With DFT (r2SCAN), we obtain for tetragonal InCuMg6 [I4/mmm] a volume per atom of 21 Å^3/atom.
Calculations on orthorhombic NpAc2O6 [Pnnm] with DFT (r2SCAN) yield a volume per atom of 20 Å^3/atom.
Calculations on tetragonal InIr2Fe4Si [P-4m2] with DFT (r2SCAN) yield a volume per atom of 13 Å^3/atom.
Calculations on rhombohedral Pt6Ca2SiB [R-3m] with DFT (r2SCAN) yield a volume per atom of 17 Å^3/atom.
Calculations on tetragonal PdZr5 [P4/mmm] with DFT (r2SCAN) yield a volume per atom of 22 Å^3/atom.
Calculations on rhombohedral CuY8Te4Se3 [R-3m] with r2SCAN+rVV10 yield a volume per atom of 26 Å^3/atom.
With DFT (r2SCAN), we obtain for monoclinic Ca2Ge2Si [C2/m] a volume per atom of 23 Å^3/atom.
With DFT (r2SCAN), we obtain for rhombohedral Cr8MnAg3S16 [R3m] a volume per atom of 19 Å^3/atom.
Calculations on orthorhombic InCoMg4 [Immm] with DFT (r2SCAN) yield a volume per atom of 20 Å^3/atom.
Calculations on rhombohedral Y3K4SbSe8 [R-3m] with r2SCAN+rVV10 yield a volume per atom of 29 Å^3/atom.
Calculations on orthorhombic CoCaTe2O8 [Cmmm] with r2SCAN+U yield a volume per atom of 12 Å^3/atom.
With DFT (r2SCAN), we obtain for trigonal IrScAcO6 [P312] a volume per atom of 15 Å^3/atom.
Calculations on hexagonal BiFeLa3 [P6_3/mmc] with r2SCAN+rVV10 yield a volume per atom of 28 Å^3/atom.
Calculations on MgHf4Ru5 [P4/mmm] with DFT (r2SCAN) yield a volume per atom of 17 Å^3/atom.
Calculations on tetragonal RhNiSrP2 [I-4m2] with DFT (r2SCAN) yield a volume per atom of 18 Å^3/atom.
With DFT (r2SCAN), we obtain for tetragonal Cu3PdLa2P4 [P-4m2] a volume per atom of 17 Å^3/atom.
With r2SCAN+U, we obtain for MgCoF5 [C2/c] a volume per atom of 12 Å^3/atom.
With DFT (r2SCAN), we obtain for hexagonal AlNi3Ta2 [P6_3/mmc] a volume per atom of 13 Å^3/atom.
Calculations on monoclinic In4MnLiS8 [Cm] with DFT (r2SCAN) yield a volume per atom of 22 Å^3/atom.
Calculations on ZnC4N4H2S6 [Pbcn] with r2SCAN+rVV10 yield a volume per atom of 16 Å^3/atom. In the lab, it shows a volume of 16.62 Å³/atom (293 K, diffraction).
Calculations on tetragonal Pt4Ca2LiGe3 [P-4m2] with DFT (r2SCAN) yield a volume per atom of 18 Å^3/atom.
With DFT (r2SCAN), we obtain for tetragonal In4Mg4Ca5 [I4/m] a volume per atom of 29 Å^3/atom.
Calculations on orthorhombic tungsten digermanide [Pnma] with DFT (r2SCAN) yield a volume per atom of 16 Å^3/atom.
Calculations on triclinic C28H32Cl2MnN8O2 [P-1] with r2SCAN+rVV10 yield a volume per atom of 10 Å^3/atom.